{"formula": "Rh4As", "sg": "Cmmm", "case": "compare: mixture", "xc": "DFT (LDA)", "V_0 (LDA) [Å3/atom]": 14.33, "LDA formation energy [eV atom⁻¹]": -0.075, "largest atomic magnetic moment in the local density approximation [μ_B]": 0.00}
{"formula": "Ca4PdCd3", "sg": "Im-3m", "case": "wavelength: 532, thickness: 10", "xc": "PBEsol, for the best-conducting or the mean polarisation", "ħω_p of the lowest plasmon (most conductive polarisation or polarisation average) [eV]": 8.39}
{"formula": "HgGa2S4", "sg": "Fd-3m", "xc": "DFT-r2SCAN", "calculated energy gap [eV]": 1.18, "measured": "HgGa2S4 (I-4): band gap = 2.84 eV"}
{"formula": "SnClF", "sg": "Pnma", "xc": "r2SCAN+rVV10", "highest Γ-point phonon frequency without LO–TO splitting [1/cm]": 359, "position of the strongest Raman peak between 120 and 400 cm⁻¹ [1/cm]": 224, "differential Raman cross-section per unit volume of the most intense peak between 120 and 400 cm⁻¹ [10⁻⁹ per cm and steradian]": 629.6, "total Raman dS/dΩ (non-LO modes, 120–400 cm⁻¹) [10⁻⁹ per cm and steradian]": 1053.4, "area of the strongest Raman peak at 120–400 cm⁻¹ normalized to the total area above 50 cm⁻¹ (LO phonons omitted) [%]": 44}
{"formula": "Li4IrGe", "sg": "Immm", "xc": "DFT-r2SCAN", "calculated density [g/cm^3]": 5.96, "signed distance to the hull of all other phases (positive above) [meV/atom]": 26, "density of states at the Fermi level [per eV per atom]": 0.28}
{"formula": "Ba2Hg2InSn", "sg": "P-6m2", "xc": "DFT-r2SCAN", "calculated density [g/cm^3]": 7.39, "signed distance to the hull of all other phases (positive above) [meV/atom]": 40, "atomisation energy per atom [eV atom⁻¹]": 2.40, "density of states at the Fermi level [per eV per atom]": 0.37}
{"formula": "ordered W0.4Mo0.6Se0.4S1.6", "sg": "P3m1", "xc": "r2SCAN+D4", "remark": "or more", "largest principal value of the conduction-band effective mass tensor [m_0]": 50}
{"formula": "BaPt2", "sg": "P6/mmm", "xc": "r2SCAN+rVV10", "enthalpy of formation [eV atom⁻¹]": -0.79}
{"formula": "LiAlO2", "sg": "I41/amd", "xc": "DFT-HSE06", "magnetic moment [μB per atom]": 0.00}
{"formula": "CaNd3O", "sg": "Pm-3m", "xc": "PET-OMat, quasi-harmonic to first order, on a structure that the potential relaxed and DFT didn't", "MLIP-predicted c-axis CTE at 300 K [10⁻⁶/K]": 17.0}
{"formula": "LiHSe", "sg": "Ama2", "xc": "DFT-r2SCAN", "magnetic moment [μB per atom]": 0.00}
{"formula": "Sr3Al2Si2", "sg": "Immm", "xc": "phonons alone in r2SCAN, at 300 K", "electron mean free path λ at 300 K (r2SCAN) [nm]": 8.5}